With PBE0, we obtain for FePS3 (C2/m) a formation energy of -0.56 eV/atom.
With revPBE+D3, we obtain for zinc-blende HgTe a formation energy of -0.03 eV/atom. When it is measured, the formation enthalpy is -7.6 kcal/mol (298 K).
With r2SCAN, corrected for spin-orbit coupling, we obtain for W₅B₂₁ (P6₃/m, hexagonal) a formation energy of -0.21 eV/atom.
With r2SCAN, we obtain for NaI (Fm-3m) a formation energy of -1.48 eV/atom. When NaI (Fm-3m) is measured, the formation enthalpy is -288 kJ/mol (298 K).
Calculations on BiPS₄ (Ibca, orthorhombic) with PBE0 yield a formation energy of -0.34 eV/atom.
Calculations on YCu₂ (Imma, orthorhombic) with HSE06+D3 yield a formation energy of -0.20 eV/atom.
With BLYP, we obtain for LiBa4Ta3O12 (P63mc) a formation energy of -3.10 eV/atom.
Calculations on B2 ScAg (Pm-3m, cubic) with PET-MAD (a learned potential that was trained on r2SCAN), at its own relaxed structure and not DFT's yield a formation energy of -0.27 eV/atom. As measured, ScAg (Pm-3m) has a formation enthalpy of -52.5 kJ/mol, or -0.272 eV/atom.
With BEEF-vdW, we obtain for Heusler Rh₂MnSn (Fm-3m, cubic) a formation energy of -0.48 eV/atom.
Calculations on CrF₃ (R-3c, rhombohedral) with optB86b-vdW yield a formation energy of -2.75 eV/atom. Experiment gives it a formation enthalpy of -1159 kJ/mol (hexagonal, 298 K).
Calculations on α-KNO3 (Pnma) with PBEsol yield a formation energy of -1.11 eV/atom. In experiments on it, the formation enthalpy is -117.76 kcal/mol (niter, 298 K).
Calculations on LuNiSi₃ (Cmmm, orthorhombic) with vdW-DF2 yield a formation energy of -0.36 eV/atom.
Calculations on Ca₄Al₆WO₁₆ (I-43m, cubic) with r2SCAN+D4 yield a formation energy of -3.20 eV/atom.
Calculations on Pb₅(PO₄)₃Cl (P6₃/m, hexagonal) with revPBE yield a formation energy of -1.73 eV/atom.
With PBE+D3, we obtain for Ba₃InS₄Cl (I4/mcm, tetragonal) a formation energy of -1.91 eV/atom.
Calculations on CaIrO₃ (Cmcm, orthorhombic) with vdW-DF2 yield a formation energy of -2.04 eV/atom.
With rev-vdW-DF2, we obtain for B20 FeGe (P213) a formation energy of -0.10 eV/atom.
With r2SCAN+D4, we obtain for Fe₃Si (Fm-3m, cubic) a formation energy of -0.23 eV/atom. As measured, it has a formation enthalpy of -81 kJ/mol.
With B3LYP, we obtain for filled skutterudite CeRu₄P₁₂ a formation energy of -0.71 eV/atom.
With vdW-DF3-opt2, we obtain for NaInSe₂ (R-3m, rhombohedral) a formation energy of -0.81 eV/atom.
Calculations on Na₂ZnGe₂S₆ (Cc, monoclinic) with optB88-vdW yield a formation energy of -0.78 eV/atom.
Calculations on Na₂Be₄(B₂O₅)(BO₃)₂ (P1, triclinic) with r2SCAN+D3 yield a formation energy of -2.71 eV/atom.
Calculations on SnP2S6 (R3) with vdW-DF2 yield a formation energy of -0.26 eV/atom.
Calculations on YCd₄O(BO₃)₃ (Cm, monoclinic) with LAK yield a formation energy of -2.31 eV/atom.
Calculations on orthorhombic CaTa₂O₆ with revPBE+D3 yield a formation energy of -2.95 eV/atom.
With vdW-DF3-opt2, we obtain for LiSrAl3N4 (P-1) a formation energy of -1.35 eV/atom.
With revTPSS, we obtain for cubic RbBH₄ (F-43m, cubic) a formation energy of -0.41 eV/atom. When RbBH4 (Fm-3m) is measured, the formation enthalpy is -56.6 kcal/mol (298 K).
With optB88-vdW, we obtain for GdPd₃ (Pm-3m, cubic) a formation energy of -0.89 eV/atom. As measured, GdPd3 (Pm-3m) has a formation enthalpy of -319 kJ/mol (powder, direct synthesis calorimetry).
Calculations on α-CuInSe₂ with PBE+D3 yield a formation energy of -0.37 eV/atom. When it is measured, the formation enthalpy is -200 kJ/mol.
With SCAN, we obtain for bixbyite-type Tm₂S₃ a formation energy of -2.36 eV/atom.
With PBE0, we obtain for Ni31Si12 (P321) a formation energy of -0.47 eV/atom. In experiments on Ni31Si12 (P321), the formation enthalpy is -1850 kJ/mol.
Calculations on CePt2 (Fd-3m) with RPBE yield a formation energy of -1.02 eV/atom.